DFT results

| Formula | Symmetry | System | Theory | Result | observed |
|---|---|---|---|---|---|
| Hf₂MnIr₂NiAl₂ | P4̄m2, tetragonal | - | PBEsol+SOC | density of states within about 0.2 eV of the Fermi level 0.508 states/eV per atom | - |
| Pt₂Ni₃TiAl₆ | Amm2, orthorhombic | - | GGA-PBEsol | formation energy -0.67 eV/atom | - |
| Hg₂SnSiAs₄ | I4̄2m, tetragonal | - | PET-OMat-S (machine-learned potential) | lowest optical phonon at the zone centre (negative if imaginary) 22.11 cm⁻¹ | - |
| FePtNi₁₄ | Amm2, orthorhombic | (100) in-plane biaxial strain of -1.5% | GGA-PBEsol | lattice constant a 8.173 Å; lattice constant b 4.897 Å; lattice constant c 8.462 Å; density 10.52 g/cm³; mean distance to the nearest neighbour 2.431 Å; shortest distance from Fe to its first shell of neighbours 2.436 Å | - |
| Mg₂Lu₂Pt₃ | R3̄m, rhombohedral | - | OFR2 | density of states within about 0.2 eV of the Fermi level 0.490 states/eV per atom | - |
| chalcopyrite silver aluminum selenide | I4̄2d, tetragonal | (001) in-plane biaxial strain of +1% | DD-RSH-CAM | calculated band gap 2.66 eV | unstrained AgAlSe2 (I-42d): band gap = 2.55 eV |
| BiNiO₃ (bismuth nickelate) | R3c, rhombohedral | ε_[0001] = +2%, uniaxial | PET-OMAD-S (machine-learned potential) | energy relative to the unstrained cell 1.787 meV/atom; uniaxial stress, positive in tension 2.750 GPa | - |
| Pb₂Mg₂SSe₃ | P4mm, tetragonal | - | GGA-PBEsol | shear modulus (Hill average) 26.73 GPa; Young's modulus (Hill average) 69.02 GPa; elastic constant C11 94.28 GPa; elastic constant C12 47.07 GPa; elastic constant C13 22.57 GPa | - |